We ran rev-vdW-DF2 on TaW5Mo2 (Pm) (under biaxial strain of +1% in the (010) plane) and found that its mean density of states in a window of roughly ±0.2 eV centred on E_F is 0.441 states/eV per atom. We ran DFT-LDA on zirconium silicon sulfide (P4/nmm) and found that its V/N is 16.2 A^3/atom. Experimentally, ZrSiS (P4/nmm) has a volume of 16.86 Å³/atom (diffraction).